Computed values

Al<sub>3</sub>Hf<sub>3</sub>Nb<sub>2</sub> (P6<sub>3</sub>/mcm, #193) by PET-OMAD-S (machine-learned potential) => bulk modulus 119 GPa
In<sub>2</sub>PSbSr (P6<sub>3</sub>mc, #186) by PBE => bulk modulus 39 GPa
α-germanium monotelluride (R3m, #160) by PBE => bulk modulus 33 GPa [expt.: bulk modulus = 36.7 GPa (resonant ultrasound spectroscopy at room temperature)]
PtPd5 (Pmmm) by PET-OMat-S (machine-learned potential) => bulk modulus 175 GPa
Ba2ScNbO6 (P4/mmm) by PET-OMat-S (machine-learned potential) => bulk modulus 138 GPa
B2 RuTi (Pm-3m, #221) by MACE-MPA-0 (machine-learned potential) => bulk modulus 232 GPa
CdSe (F-43m), on the lattice of CdS by optB88-vdW => bulk modulus 85 GPa [expt.: unstrained CdSe (P63mc): bulk modulus = 53 GPa]
B32 CdLi by PET-MAD-S 1.6 (machine-learned potential) => bulk modulus 41 GPa
Ga<sub>2</sub>InN<sub>3</sub> (Imm2, #44), at 1 GPa by PBEsol => bulk modulus 172 GPa
TaC (F-43m) by PBEsol => bulk modulus 238 GPa [expt.: TaC (Fm-3m): bulk modulus = 330 GPa (298 K, isothermal)]
CoFe<sub>9</sub>Pt<sub>2</sub> (P4/mmm, #123) by EAM (force field) => bulk modulus 220 GPa
zirconium germanate (ZrGeO<sub>4</sub>) (Cmmm, #65) by PBEsol => bulk modulus 208 GPa [expt.: ZrGeO4 (I41/a): bulk modulus = 238 GPa]
Ba<sub>2</sub>O<sub>6</sub>RuTa (P4/mmm, #123) by SevenNet-l3i5 (machine-learned potential) => bulk modulus 161 GPa
Cd<sub>3</sub>GeIn<sub>2</sub>O<sub>8</sub> (Cm, #8) by SevenNet-0 (machine-learned potential) => bulk modulus 110 GPa
Co<sub>2</sub>CuNi (Cm, #8) by MACE-MPA-0 (machine-learned potential) => bulk modulus 188 GPa
Cs2TaNbO6 (Pmm2) by MACE-MPA-0 (machine-learned potential) => bulk modulus 61 GPa